DFT results

formula, space group, case, method, result, experimental value
Ta2WRu, "P4/mmm, #123", -3% [110] uniaxial strain, PBEsol, a-axis lattice constant 3.150 Å; unit cell dimension c 6.402 Å; crystallographic density D_x 16.93 g/cm³; mean nearest-neighbor separation 2.701 Å; min. Ta–1NN distance 2.700 Å; first-shell Ta bond distance (max.) 2.785 Å, -
Cu3BrI2, "Cm, #8", Imm2-type ordering, PBE, a-axis lattice constant 7.294 Å; b-axis lattice constant 12.67 Å; unit cell dimension c 4.232 Å; crystallographic density D_x 5.468 g/cm³; mean nearest-neighbor separation 2.551 Å, -
La2FeTiO6, P4/mmm, at 6 GPa, PBE, a-axis lattice constant 5.530 Å; unit cell dimension c 3.872 Å; crystallographic density D_x 6.698 g/cm³; mean nearest-neighbor separation 2.091 Å; min. Fe–1NN distance 1.936 Å; first-shell Fe bond distance (max.) 1.990 Å, -
ordered Hf0.5Zr0.5O2, "P-4m2, #115", (110)-plane biaxial strain: -0.5%, PBE, a-axis lattice constant 3.603 Å; unit cell dimension c 5.220 Å; crystallographic density D_x 8.178 g/cm³; mean nearest-neighbor separation 2.077 Å; min. O–1NN distance 2.076 Å; first-shell O bond distance (max.) 2.078 Å, -
PbSrNb2O6, "P4/mmm, #123", (001)-plane biaxial strain: -1.2%, r²SCAN, a-axis lattice constant 3.994 Å; unit cell dimension c 8.188 Å; crystallographic density D_x 7.329 g/cm³; mean nearest-neighbor separation 2.172 Å; min. Pb–1NN distance 2.824 Å; first-shell Pb bond distance (max.) 2.899 Å, -
WTiV2O8, P2/m, at 8 GPa, PBE, a-axis lattice constant 4.636 Å; b-axis lattice constant 2.873 Å; unit cell dimension c 9.269 Å; crystallographic density D_x 6.210 g/cm³; mean nearest-neighbor separation 1.919 Å; min. V–1NN distance 1.891 Å, -
CaCu5-type LaCo5, -, (0001)-plane biaxial strain: +2%, PBE, a-axis lattice constant 5.137 Å; unit cell dimension c 3.875 Å; crystallographic density D_x 8.132 g/cm³; mean nearest-neighbor separation 2.527 Å; min. Co–1NN distance 2.440 Å; first-shell Co bond distance (max.) 2.568 Å, "unstrained LaCo5 (P6/mmm): a = 5.105, c = 3.966 Å, density = 8.03 g/cm³ (X-ray density)"
HfCuGe, I4/mmm, -, PBEsol, a-axis lattice constant 3.743 Å; unit cell dimension c 13.36 Å; crystallographic density D_x 11.17 g/cm³; mean nearest-neighbor separation 2.586 Å, "a = 3.764 Å (single crystal, single-crystal X-ray diffraction)"
SnSSe, "Cm, #8", -, rVV10, a-axis lattice constant 11.93 Å; b-axis lattice constant 7.675 Å; unit cell dimension c 6.641 Å; crystallographic density D_x 5.019 g/cm³; mean nearest-neighbor separation 2.677 Å; β (conventional cell) 90.25 °, -
InGaNAs, "Pm, #6", (001)-plane biaxial strain: +0.5%, PBE, a-axis lattice constant 6.628 Å; b-axis lattice constant 3.780 Å; unit cell dimension c 12.79 Å; crystallographic density D_x 5.760 g/cm³; mean nearest-neighbor separation 2.190 Å; min. In–1NN distance 2.184 Å, -
Ta2O5, "Pmm2, #25", -, PBE, a-axis lattice constant 3.866 Å; b-axis lattice constant 7.416 Å; unit cell dimension c 6.231 Å; crystallographic density D_x 8.215 g/cm³; mean nearest-neighbor separation 1.949 Å; min. O–1NN distance 1.929 Å, Ta2O5 (phase not stated): density = 8.2 g/cm³ (printed as specific gravity)
ordered GaP0.375As0.625, "P2, #3", -, r²SCAN, a-axis lattice constant 7.899 Å; b-axis lattice constant 5.582 Å; unit cell dimension c 8.825 Å; crystallographic density D_x 4.891 g/cm³; mean nearest-neighbor separation 2.397 Å; β (conventional cell) 116.5 °, -
WAsBr, P-6m2, at 3 GPa, PBE+D3(BJ), a-axis lattice constant 3.097 Å; unit cell dimension c 13.25 Å; crystallographic density D_x 10.21 g/cm³; mean nearest-neighbor separation 2.615 Å; min. As–1NN distance 2.589 Å; first-shell As bond distance (max.) 2.589 Å, -
TiMoCoAl5, "P4/mmm, #123", -, PBE, a-axis lattice constant 3.745 Å; unit cell dimension c 8.381 Å; crystallographic density D_x 4.771 g/cm³; mean nearest-neighbor separation 2.648 Å; min. Mo–1NN distance 2.648 Å; first-shell Mo bond distance (max.) 2.862 Å, -
Mo4S7Se, P3m1, -3% biaxial strain in the (0001) plane, PBE+D3(BJ), a-axis lattice constant 3.069 Å; unit cell dimension c 24.57 Å; crystallographic density D_x 5.696 g/cm³; mean nearest-neighbor separation 2.391 Å; min. S–1NN distance 2.375 Å; first-shell S bond distance (max.) 2.383 Å, -
Mg2SnSe2Te, P3m1, at 1.5 GPa, PBE, a-axis lattice constant 4.079 Å; unit cell dimension c 10.17 Å; crystallographic density D_x 5.132 g/cm³; mean nearest-neighbor separation 2.833 Å; Mg-site bond length averaged over the 6 nearest neighbours 2.829 Å, -